First-principles data

TiOsTe (space group F-43m) by PBEsol (remark: without LO-TO splitting) → highest Γ-point phonon frequency 227 cm⁻¹
Ba4CaSe5 (space group R-3m, #166), +2.25% shear deformation between [0001] and [1-100] by r2SCAN (remark: without LO-TO splitting) → highest Γ-point phonon frequency 216 cm⁻¹
Cl2MnO2Sr2 (space group I4/mmm, #139), +1.6% [001] uniaxial strain, lateral dimensions fixed by r²SCAN+rVV10 → maximum local spin moment 4.208 μ_B, E(ε) − E(0) 1.292 meV/atom, uniaxial normal stress (compression negative) 1.348 GPa
AgSnZnZr (space group Pmmm, #47) by BLYP → density of states within about 0.2 eV of the Fermi energy 0.357 states/eV per atom, mean Fermi speed 6.216 10⁵ m/s
GaGeMn2 (space group I4mm, #107) by r2SCAN → volume 15.8 A^3/atom
YCuTeS (space group Cm) by PET-MAD-S 1.6 (machine-learned potential) → Hill-averaged shear modulus GH 30.51 GPa, Hill-averaged Young's modulus 79.14 GPa, max. Γ phonon freq. (computed cell) 302.7 cm⁻¹, mixing energy relative to YCuS2 and YCuTe2 in the P3m1 structure 30.87 meV/atom, polycrystalline Poisson's ratio ν (Hill average) 0.297, polycrystalline longitudinal sound velocity 4.430 km s⁻¹
CoNiZn2 (space group P4/mmm, #123) by PBEsol → ρ × λ (directional average) 12.14 10⁻¹⁶ Ω m², bulk resistivity × MFP, basal plane 11.13 10⁻¹⁶ Ω m², ρ0 × λ (∥ c) 14.82 10⁻¹⁶ Ω m², polycrystalline Poisson's ratio ν (Hill average) 0.316, polycrystalline longitudinal sound velocity 5.577 km s⁻¹, polycrystalline transverse sound velocity 2.890 km s⁻¹
Pb3SnS4 (space group R-3m), at 8 GPa by r2SCAN → volume 23.4 A^3/atom
InB2As2Sb (space group Imm2) by PBEsol (remark: without LO-TO splitting) → highest Γ-point phonon frequency 664 cm⁻¹
AsGa4P3 (space group P3m1, #156) by PBEsol+D3(BJ) → volume 20.1 A^3/atom
Ti2PdAu (space group Fm-3m) by PBEsol → lowest Γ-point phonon frequency excluding acoustic modes (imaginary reported as negative) 33.09 cm⁻¹
Ag2Br4Pb (space group C2/m, #12) by PBEsol → theoretical lowest direct band-gap energy E_dir 2.426 eV
PtPbPO6 (space group P312) by r2SCAN → heat of formation -1.29 eV per atom
I3Mg3P (space group Pm, #6) by r2SCAN (remark: without LO-TO splitting) → highest Γ-point phonon frequency 409 cm⁻¹
I4MgRb2 (space group I4/mmm, #139) by LDA → volume 41.2 A^3/atom
Ir2CoNiGe8 (space group I4/mmm) by PBEsol → heat of formation -0.24 eV per atom
Hf2SSe5Sn (space group Cm, #8) by r²SCANh → theoretical lowest direct band-gap energy E_dir 1.260 eV
Cl2HLa (space group P63/mmc, #194) by HSE06+D3(BJ) → heat of formation -2.11 eV per atom
AlGaMg (space group I4mm, #107) by PBEsol → ΘD (elastic) 255.1 K
CCs4N4Si (space group C2/m, #12) by HSE06 → theoretical band-gap energy 2.29 eV
PbZn3SSe3 (space group Cm) by PET-OMat-S (machine-learned potential) → K0 36 GPa
MgS (space group P42/mnm, #136) by PBEsol+D3 → volume 23.0 A^3/atom; vs measured: MgS (Fm-3m): volume 17.61 Å³/atom (diffraction)
AlBa2O6Ta (space group Fm-3m, #225), under uniaxial strain of +0.5% in the [001] direction by PBEsol (remark: without LO-TO splitting) → highest Γ-point phonon frequency 780 cm⁻¹
MgRuPb2O6 (space group C2/m) by MVS → net spin moment 0.20 μB/atom
AgLa5S8 (space group F-43m, #216) by B1WC → theoretical lowest direct band-gap energy E_dir 3.130 eV
rhombohedral Sb (space group R-3m, #166) by PET-OMAD-S (machine-learned potential) → lowest Γ-point phonon frequency excluding acoustic modes (imaginary reported as negative) 90.51 cm⁻¹
AuBrCa2O2 (space group R-3m, #166), (0001) plane strained biaxially by -1.5% by r2SCAN (remark: without LO-TO splitting) → highest Γ-point phonon frequency 606 cm⁻¹
Fe2Sb2Sr (space group P-3m1, #164), fixed SrMn2Sb2 cell by HSE06 (remark: doubtful: it relaxed to a cell whose proportions differ from the given one's by over 8%; without LO-TO splitting) → highest Γ-point phonon frequency 197 cm⁻¹
C2CrMoTaV (space group P4mm, #99), under uniaxial strain of -1% in the [110] direction by HSE06 → lowest Γ-point phonon frequency excluding acoustic modes (imaginary reported as negative) 150.2 cm⁻¹
AlAsIn2P2 (space group P3m1, #156), (0001) plane strained biaxially by -1.5% by PBEsol (remark: without LO-TO splitting) → highest Γ-point phonon frequency 426 cm⁻¹
Si4GeSn3 (space group Pmm2), -0.8% biaxial strain in the (010) plane by r2SCAN → lowest Γ-point phonon frequency excluding acoustic modes (imaginary reported as negative) 68.04 cm⁻¹
HgSnCl6 (space group R-3) by AM05 → relative permittivity εr (electronic contribution, averaged over directions) 4.608, polarization-averaged long-wavelength refractive index 2.147